compound	symmetry	system	experiment	theory	remark	theoretical band-gap energy [eV]
HgCr2S4	Fd-3m	on the r2SCAN structure	optical gap = 1.4 eV (spinel, 298 K)	LC-ωPBE	-	5.60
corundum-type Cr₂O₃	-	-	band gap = 3.3 eV (crystalline)	HSE06 hybrid DFT	-	4.55
beta-GeS₂	-	after r2SCAN+rVV10 structural relaxation	GeS2 (phase not stated): band gap = 3.4 eV	r²SCAN with spin-orbit coupling	-	2.73
sillenite-type Bi₁₂GeO₂₀	-	-	optical gap = 3.0 eV (absorption edge, approximate)	DFT (PBE)	-	2.48
O₂₀P₅Rb₃Ti₃	Pca2₁	-	band gap = 3.54 eV (orthorhombic, UV-Vis diffuse reflectance)	r²SCANh	-	4.03
CaMgSi	Pnma	-	band gap = 0.26 eV (photoemission)	PBE+D3	-	0.00
Tl2CdSnSe4	I-42m	-	band gap = 1.39 eV (optical)	r²SCANh	-	1.47
rocksalt ClRb	-	after r2SCAN+rVV10 structural relaxation	band gap = 8.3 eV	QSGW with the vertex	-	8.65
T′-CuNd₂O₄	I4/mmm	geometry optimized at the r²SCAN+U level	-	HISS	4f levels left out	3.32
BaCuO₅Y₂	Pnma	-	-	PBE0	-	4.57
Ba3ZnSb2O9	P63/mmc	-	-	HSE06, corrected for spin-orbit coupling	-	4.22
cubic spinel CdIn₂O₄	-	single point on the r2SCAN geometry	-	r²SCANh	-	2.35